Computed values

MnCo3Al2Ga2 (P4mm) (2 + 2 superlattice) was studied in PBEsol+DMFT, where its largest long-lived d-shell local moment in the paramagnetic state equals 2.204 μ_B and its largest instantaneous d-shell moment m<sub>inst</sub> equals 2.737 μ_B.

Within WC, Zr2HfTiSi4 (Pm) (1 + 1 superlattice) is found to have a near-Fermi-level density of states (DOS, window half-width ≈ 0.4 eV) of 0.347 states/eV per atom.

Within evGW0@r2SCAN, Mg2SnGeO6 (C2/m) (1 + 1 superlattice) is found to have an E<sub>onset</sub> (α = 10 μm⁻¹) of 5.997 eV, a reflectance at 589 nm of 8.588 %, a refractive index at 589 nm of 1.829, an extinction coefficient k at 589 nm of 0.000, a refractive index at 193 nm of 2.097 and an extinction coefficient k at 193 nm of 0.213.

Au<sub>4</sub>AgIn (No. 65) was studied in DFT (r2SCAN), where its near-Fermi-level density of states (DOS, window half-width ≈ 0.4 eV) equals 0.283 states/eV per atom.

UPS (P4/nmm) was studied in PET-OMat-S (machine-learned potential), where its atomic volume equals 18.6 Å³/atom. In experiments on UPS (P4/nmm), the volume is 19.34 Å³/atom (diffraction).

Mo2B3 (Cmcm) was studied in hybrid DFT (HSE06), where its formation enthalpy equals -0.40 eV atom⁻¹.

CsErS<sub>2</sub> (No. 166) was studied in DFT (PBEsol), where its calculated band gap equals 0.15 eV.

Hf<sub>2</sub>Rh<sub>3</sub> (No. 139) was studied in DFT (LDA) (remark: doubtful: it includes the strain energy of another functional's geometry), where its formation enthalpy equals -0.80 eV atom⁻¹.